PBE+D2 predicts that AlB5N6 (space group Amm2, no. 38) has a calculated E_gap of 2.29 eV.

MACE-MPA-0 (machine-learned potential) predicts that ordered In0.5Ga1.5O3 (space group Cm, no. 8) has a formation enthalpy of -1.93 eV per atom.

PBE predicts that WS3 (space group P4/ncc, no. 130) has a mean atomic volume of 27.8 Å^3/atom.

PBE gives La2FeAlO6 (space group P4/mmm) (at 20 GPa) (remark: doubtful) a largest single-site spin moment (m_max) of 1.931 Bohr magnetons.

rSCAN predicts that TaSi (space group Cmmm, no. 65) has a DOS near E_F (about ±0.2 eV) of 0.414 states/eV per atom and a ⟨v_F⟩ of 8.330 10⁵ m/s.

PBEsol gives ordered Hf0.25Zr0.75O2 (space group P-4m2, no. 115) a formation enthalpy of -3.55 eV per atom.

r²SCAN predicts that InGa3Al2Sb6 (space group Cm, no. 8) has a mean atomic volume of 30.1 Å^3/atom.

Measurements on TiCo3 (Pm-3m) find a volume of 11.38 Å³/atom (diffraction). EAM (force field) predicts that TiCo3 (space group I4/mmm, no. 139) has a mean atomic volume of 12.6 Å^3/atom.